First-principles data

Task: estimate the r2SCAN meta-GGA result for CsK2At3 [P-3m1].
Answer: hole eff. mass (directional harmonic avg.) 1.008 mₑ

Task: estimate the GGA-PBEsol result for a Ge dopant on a Ga site (GeGa) in silver cadmium gallium selenide (AgCd2GaSe4) [I-42m] (1 in 5) (remark: doubtful: the moment doesn't fit the electron count, so bands are partly filled on this k-mesh).
Answer: total magnetic moment per cell 0.749 Bohr magnetons and highest spin moment of any atom 0.111 Bohr magnetons

Task: estimate the HSE06 hybrid DFT result for the (110) facet of VWGeSi3 [P4mm] (6.8 Å film).
Answer: theoretical electronic band gap 0.00 eV

Q: What does HSE06 hybrid DFT give for the (110) facet of CuBiSF2 [Cmcm] (14.7 Å film)?
A: The theoretical electronic band gap is 3.38 eV.

Task: estimate the PET-OMAD-S (machine-learned potential) result for the Ti-W-Ru compound Ti3WRu2 [P4/mmm].
Answer: lowest Γ-point phonon frequency excluding acoustic modes (imaginary reported as negative) 96.16 1/cm

Task: estimate the DFT-LDA result for the (11-20) surface of Fe2Co2PtNi [P-3m1] (8.1 Å film) (remark: doubtful: it includes the strain energy of another functional's geometry).
Answer: γ_surf 2.80 J/m^2

Q: What does GGA-PBEsol give for the (101) facet of Sr-Cu-Ga compound SrCu4Ga4 [I4/m] (7.9 Å film)?
A: The vacuum work function is 4.40 eV.

Q: What does MACE-MPA-0 (machine-learned potential) give for the (11-20) surface of CaScCu2Ge2 [P-3m1] (4.2 Å film)?
A: The γ_surf is 1.06 J/m^2.

Task: estimate the GGA-PBEsol result for a 2D sheet of cobalt platinum selenide (CoPtSe4) [P2/m] (3 layers).
Answer: theoretical electronic band gap 0.00 eV

Task: estimate the DFT-LDA result for magnesium silicide (Mg3Si2) [P43212].
Answer: D(E) averaged from about 0.4 eV below to about 0.4 eV above E_F 0.325 states/eV per atom

Task: estimate the optPBE-vdW result for lead tin oxide (Pb3SnO) [Pm-3m].
Answer: E_f -0.38 eV/atom

Q: What does GGA-PBEsol give for Ta4Mo3 [R-3m] (remark: without LO-TO splitting)?
A: The top zone-centre optical mode is 231 1/cm.

Task: estimate the mTASK result for a neutral vacancy on the Te sublattice (VTe) (next to 4 Zn) in Be2Zn2STe3 [P-4m2] (32-atom cell).
Answer: theoretical largest gap near E_F 1.622 eV and theoretical ε(lowest unoccupied) − ε(highest occupied) 1.622 eV

Task: estimate the GW (G₀W₀@HSE06) result for a N dopant on an O site (NO) (5-fold site) in SrTiO3 (strontium titanium trioxide) [Imma] (4.17% N) (remark: doubtful).
Answer: theoretical largest gap near E_F 1.743 eV
In the lab, undoped SrTiO3 (perovskite, Pm-3m) shows a band gap of 3.25 eV (ellipsometry).

Q: What does HSE06 hybrid DFT give for a Fe dopant on a Pt site (FePt) in CaF2-type platinum dialuminide (1 in 16)?
A: The D(E) averaged from about 0.4 eV below to about 0.4 eV above E_F is 0.336 states/eV per atom, the spin polarization near the Fermi level is -4.60 % and the highest spin moment of any atom is 2.437 Bohr magnetons.

Task: estimate the r2SCAN meta-GGA result for the (110) facet of iridium cobalt silicide (Ir3CoSi2) [Pmc21] (6.9 Å film) (remark: doubtful).
Answer: vacuum work function 5.01 eV

Task: estimate the r2SCAN meta-GGA result for Cd4GeSe6 [Cc].
Answer: a-axis length 13.00 Å, b-axis lattice constant 7.504 Å and length of lattice vector c 13.01 Å

Q: What does DFT-LDA give for the Ti-Mo-Rh compound Ti3MoRh2 [P4/mmm] (remark: doubtful: it includes the strain energy of another functional's geometry)?
A: The E_f is -0.63 eV/atom.

Task: estimate the rev-vdW-DF2 result for L12 CrNi3.
Answer: net magnetization 0.53 μB/atom

Q: What does GGA-PBEsol give for the (001) facet of Ca-Au-Al compound CaAuAl2 [Cmcm] (10.5 Å film)?
A: The γ_surf is 1.44 J/m^2.

Q: What does PET-OMat-S (machine-learned potential) give for the Zr-Co-Ni compound ZrCo2Ni4 [I4/mmm]?
A: The Voigt–Reuss–Hill shear modulus is 66.71 GPa, the Hill-averaged Young's modulus is 177.9 GPa, the elastic stiffness coefficient c11 is 248.8 GPa, the elastic stiffness coefficient c12 is 173.5 GPa, the elastic stiffness coefficient c13 is 108.9 GPa and the elastic stiffness coefficient c33 is 323.4 GPa.

Q: What does MACE-MPA-0 (machine-learned potential) give for MgLa2FeSeS5 [P1]?
A: The isotropic aggregate V_S is 1.843 km s⁻¹ and the Debye temperature (elastic) is 223.4 K.

Q: What does HSE12s give for neutral Sn on the Ca site (SnCa) in Ca-Mg-Pt-Sn compound Ca2MgPt4Sn3 [P-4m2] (30-atom cell)?
A: The D(E) averaged from about 0.4 eV below to about 0.4 eV above E_F is 0.414 states/eV per atom.

Q: What does HSE06 hybrid DFT give for a neutral Sr vacancy (site 2 of 2) in Sr4CaTe5 [I4/mmm] (30-atom cell) (remark: doubtful: the moment doesn't fit the electron count, so bands are partly filled on this k-mesh)?
A: The theoretical largest gap near E_F is 1.615 eV, the theoretical ε(lowest unoccupied) − ε(highest occupied) is 0.000 eV, the total magnetic moment per cell is 1.25 Bohr magnetons and the highest spin moment of any atom is 0.633 Bohr magnetons.

Task: estimate the r2SCAN meta-GGA result for a neutral vacancy on the Zr sublattice (VZr) in Zr-Bi compound Zr4Bi3 [I-43d] (28-atom cell).
Answer: mean radial displacement of the defect's first coordination shell (positive outward) -0.037 Å and max. displacement of host atoms 0.184 Å

Task: estimate the r2SCAN meta-GGA result for a Pb dopant on a Fe site (PbFe) (site 2 of 2) in rubidium potassium iron selenide (RbKFe2Se4) [C2] (1 in 8).
Answer: total magnetic moment per cell 4 Bohr magnetons and highest spin moment of any atom 3.483 Bohr magnetons

Task: estimate the r2SCAN meta-GGA result for the Pd-Cu compound PdCu6 [P4/mmm].
Answer: a-axis length 3.683 Å, length of lattice vector c 6.698 Å, density ρ 8.913 g cm⁻³, average nearest-neighbor distance ⟨d_NN⟩ 2.450 Å and average distance from Cu to its 8 nearest neighbors 2.526 Å

Task: estimate the r2SCAN meta-GGA result for an Al dopant on a Co site (AlCo) (next to 4 Si) in Y2Co4Si3P [P4mm] (1 in 16).
Answer: D(E) averaged from about 0.4 eV below to about 0.4 eV above E_F 0.495 states/eV per atom, spin polarization near the Fermi level 14.60 %, total magnetic moment per cell 8.039 Bohr magnetons and highest spin moment of any atom 0.772 Bohr magnetons

Task: estimate the GGA-PBEsol result for the (11-20) facet of Sc-Pt-Al compound ScPt4Al3 [R-3m] (8.6 Å film).
Answer: D(E) averaged from about 0.2 eV below to about 0.2 eV above E_F 0.417 states/eV per atom

Q: What does HISS+SOC give for a sheet of HfTeHI [R3m] (2 layers) (remark: doubtful)?
A: The ionization potential is 3.29 eV.

Q: What does HSE06 hybrid DFT give for the (11-20) facet of hafnium tantalum niobium carbide (HfTaNb2C4) [R3m] (6.3 Å film)?
A: The vacuum work function is 3.89 eV.

Task: estimate the r2SCAN+D3(BJ)-ATM result for a Ge dopant on a B site (GeB) (site 2 of 2) in β-copper tetraborate (1 in 16) (remark: doubtful: it includes the strain energy of another functional's geometry).
Answer: energy of substitution 4.00 eV